{"compound": "BAs", "space_group": "#42", "experimental value": "BAs (F-43m): volume = 13.63 Å³/atom (diffraction)", "method": "rVV10", "volume per atom [Å3/atom]": 19.4}
{"compound": "VF2", "space_group": "P42/mnm", "experimental value": "volume = 12.44 Å³/atom (diffraction)", "method": "MACE-MPA-0 (machine-learned potential)", "volume per atom [Å3/atom]": 13.0}
{"compound": "PbGe2C", "space_group": "#156", "method": "optB88-vdW", "average DOS within approximately ±0.2 eV of the Fermi level [states/eV per atom]": 0.452, "average v_F [10⁵ m/s]": 5.584}
{"compound": "ZnSiN2", "space_group": "R3m", "method": "DFT (PBEsol)", "volume per atom [Å3/atom]": 10.5}
{"compound": "La2ScAlO6", "space_group": "P4/mbm", "method": "vdW-DF-cx", "remark": "doubtful: it includes the strain energy of another functional's geometry", "ΔE vs. I4/m order [meV per atom]": 11.65}
{"compound": "Ge7Si3", "space_group": "#160", "method": "GFN1-xTB (tight binding)", "bulk elastic modulus [GPa]": 73}
{"compound": "WMo3N4", "space_group": "#10", "system": "+1% uniaxial strain parallel to [010]", "method": "DFT (PBEsol)", "volume per atom [Å3/atom]": 9.9}
{"compound": "Heusler TiCo2Sn", "space_group": "#225", "system": "+1% uniaxial strain parallel to [110]", "experimental value": "unstrained TiCo2Sn (Fm-3m): volume = 14.02 Å³/atom (diffraction)", "method": "PET-OMat-S (machine-learned potential)", "volume per atom [Å3/atom]": 14.2}
{"compound": "SnTe", "space_group": "Pnma", "experimental value": "SnTe (cubic, Fm-3m): density = 6.445 g/cm³ (298 K)", "method": "rev-vdW-DF2", "ρ_calc [g/cm^3]": 6.366, "⟨d_NN⟩ [Å]": 2.977, "lattice constant a [Å]": 12.30, "length of lattice vector b [Å]": 4.492, "length of lattice vector c [Å]": 4.652, "minimum Sn–neighbor distance d_min [Å]": 2.977}
{"compound": "B82 Ni2In", "method": "optB88-vdW", "remark": "doubtful: it includes the strain energy of another functional's geometry", "ΔH_f [eV/atom]": -0.01}
{"compound": "MnFePdNi9", "space_group": "#38", "method": "DFT (PBEsol)", "average DOS within approximately ±0.4 eV of the Fermi level [states/eV per atom]": 1.157, "near-E_F spin polarization [%]": -34.66, "maximum local spin moment [Bohr magnetons]": 3.154}
{"compound": "delafossite LaCuO2", "method": "PET-OMAD-S (machine-learned potential)", "lowest optical-branch frequency at the BZ center (negative for an imaginary mode) [1/cm]": 101.0}